First-principles data

formula & space group & experiment & theory & a-axis length [angstrom] & lattice constant b [angstrom] & cell length c [angstrom] \\
\hline
columbite-type MgNb2O6 & - & a = 14.188, b = 5.7, c = 5.033 Å (diffraction, on the paper's own axes) & r²SCAN+rVV10 & 14.183 & 5.691 & 5.015 \\
alpha-BeH2 & Ibam & a = 4.16, b = 9.082, c = 7.707 Å (diffraction, on the paper's own axes) & RPBE & 4.337 & 9.205 & 7.775 \\
CaSi2B2O8 & Pnma & a = 8.038, b = 7.73, c = 8.752 Å (diffraction, on the paper's own axes) & r²SCAN+D3 & 7.995 & 7.715 & 8.747 \\
Nd2Te3 & #62 & a = 12.186, b = 4.387, c = 11.869 Å (153 K, diffraction, on the paper's own axes) & PBE+D3 & 12.238 & 4.372 & 11.806 \\